Simulation summary

| compound | space group | case | functional | remark | result | experimental value |
|---|---|---|---|---|---|---|
| orthorhombic PbSnSSe | #25 | -3% strain applied along the [001] axis | DFT-PBEsol | - | strain energy Es 3.495 meV/atom; uniaxial stress (+ tensile, − compressive) -1.343 GPa | - |
| β-dimolybdenum nitride | - | (110) biaxial strain, ε = -1% | DFT-PBE | - | density of states N(E) averaged over approximately EF ± 0.2 eV 0.687 states/eV per atom; strain energy Es 3.833 meV/atom; half-trace of the in-plane stress tensor (compression negative) -5.048 GPa | - |
| rhombohedral BaHgF4 | #166 | at p = 8 GPa | GW (G0W0 from PBE) | - | theoretical minimum direct band gap 4.948 eV | - |
| cubic AuAg2In | #225 | at p = 12 GPa | PBE+D3(BJ) | - | theoretical energy band gap 0.00 eV | - |
| tetragonal ordered AlAs0.5Sb0.5 | #115 | - | PET-MAD-S 1.6+D3(BJ) (machine-learned potential) | - | volume per atom 25.7 Å3/atom | - |
| tetragonal Ca2ZnN2 | #139 | using the Sr2ZnN2 cell parameters | DFT-r2SCAN | - | theoretical energy band gap 1.14 eV | unstrained Ca2ZnN2 (crystalline Ca2ZnN2, I4/mmm): band gap 1.6 eV (powder) |
| trigonal ordered HfS0.5Se1.5 | #156 | -1.2% strain applied along the [11-20] axis | DFT-HSE06 | - | theoretical energy band gap 0.91 eV | unstrained HfS0.5Se1.5 (alloy, P-3m1): band gap 1.35 eV (300 K, optical absorption edge) |
| monoclinic Ni3Cu3Sn2 | #6 | -1% strain applied along the [100] axis | revPBE+SOC | - | density of states N(E) averaged over approximately EF ± 0.2 eV 0.496 states/eV per atom | - |
| BaReO3 | P63/mmc | - | rev-vdW-DF2 | - | theoretical energy band gap 0.00 eV | - |
| monoclinic ordered Mo0.5W0.5Te2 | #12 | -1% strain applied along the [010] axis | rVV10 | - | maximum first-shell bond length around molybdenum 2.771 Å | - |
| orthorhombic AgCuAu2Sn2 | #71 | +1.5% strain applied along the [001] axis | DFT-PBE | - | volume per atom 19.9 Å3/atom | - |
| bcc barium | - | - | WC | - | volume per atom 58.1 Å3/atom | volume 62.50 Å³/atom (5 K, diffraction) |
| monoclinic HfPdTe2S2 | #10 | - | DFT-HSE06 | - | theoretical energy band gap 0.00 eV | - |
| NaLiClBr | R3m | -2.25% uniaxial strain along [0001], other dimensions held | DFT-PBE | - | electron effective mass m* 0.39 m0 | - |
| orthorhombic SrFePt | #74 | - | rSCAN | - | net magnetization 0.92 μB per atom | - |
| In3P2Sb | I-4m2 | on the lattice of In3As2Sb | DFT-PBEsol | - | compression modulus 40 GPa | - |
| tetragonal RuIn3 | #136 | +1.5% strain applied along the [001] axis | HSE06@PBE | - | theoretical energy band gap 0.67 eV | - |
| monoclinic C3Si3N8 | #6 | - | DFT-PBEsol | - | theoretical minimum direct band gap 2.240 eV | - |
| orthorhombic MoIrSiGe | #25 | at p = 6 GPa | DFT-r2SCAN | - | lattice parameter along the a axis 3.007 Å; b 4.254 Å; unit-cell parameter c 12.83 Å; mass density 11.81 g/cm^3; mean NN distance 2.582 Å; shortest Si nearest-neighbour distance 2.561 Å | - |
| hexagonal ordered Si0.5Ge0.5 | #194 | - | DFT-PBEsol | - | total DOS at the Fermi energy 0.354 states/eV per atom; avg. Fermi velocity vF 11.29 10⁵ m/s; relative total energy (Cm phase taken as zero) 265.6 meV/atom | - |
| RbMn2VO7 | P2/c | - | DFT-r2SCAN | - | net magnetization 0.55 μB per atom | - |
| rhombohedral Zr3Ge3N8 | #146 | +2% biaxial (0001) strain at constant perpendicular cell length | DFT (LDA) | - | theoretical energy band gap 1.96 eV | - |
| Ti2SSe3 | - | sheet, +1.5% uniaxial strain in its plane, at right angles to a shortest lattice vector | DFT-PBE | doubtful | density of states N(E) averaged over approximately EF ± 0.2 eV 0.227 states/eV per atom | - |
| MnFeNi2 | P4/mmm | - | SCAN | doubtful: it includes the strain energy of another functional's geometry | formation energy -0.14 eV/atom | - |